Calculated properties

rhombohedral MoGeO2 [R-3m, No. 166], -3% uniaxial deformation along [11-20], cell otherwise fixed / DFT-PBEsol / calculated band gap 0.00 eV
trigonal titanium tin platinum selenide TiSnPtSe6 [P3m1, No. 156], biaxial ε_∥ = +1.2%, (0001) plane / r²SCAN+D3(BJ) / length of lattice vector a 3.749 Å / unit-cell edge length c 17.37 Å / density 6.562 g/cm^3 / avg. NN distance r_NN 2.601 Å / minimum first-shell distance around Sn 2.689 Å / longest Sn–X distance (X = first-shell neighbor) 2.693 Å
trigonal TiMgTeO6 [P312, No. 149] / r²SCAN+D3(BJ) (remark: without LO-TO splitting) / highest optical phonon frequency at Γ 693 cm-1
HfSn3Zr4C2 [Fmmm] / MACE-MPA-0 (machine-learned potential) / ΔH_f 0.01 eV/atom
monoclinic strontium lutetium silver selenide SrLuAgSe3 [C2/m, No. 12] / DFT-PBEsol / ΔH_f -1.46 eV/atom
tetragonal HgCd4SeTe4 [I-4m2, No. 119] / SOGGA / mean atomic volume 32.6 Å3/atom
tetragonal ZrTiZn intermetallic [P4/nmm, No. 129] / DFT (r2SCAN) / bulk resistivity × MFP, c direction 20.96 10⁻¹⁶ Ω m²
rhombohedral Rh [R-3m, No. 166] / DFT-PBEsol / lowest Γ-point phonon frequency excluding acoustic modes (imaginary reported as negative) 122.8 cm-1
Ti6W3NiPd2 [Immm] / optPBE-vdW / calculated band gap 0.00 eV
monoclinic rubidium actinium yttrium sulfide Rb2AcYS4 [P2/m, No. 10] / DFT (r2SCAN) / static dielectric constant ε_0 11.8
cubic Zr6InGa intermetallic [Pm-3, No. 200] / rSCAN / density of states within about 0.2 eV of the Fermi energy 1.066 states/eV per atom
brownmillerite In2Sr2O5, biaxial ε_∥ = -2.4%, (100) plane / DFT-PBEsol / mean atomic volume 15.1 Å3/atom; vs experiment: unstrained In2Sr2O5 (Ima2): volume = 15.46 Å³/atom (diffraction)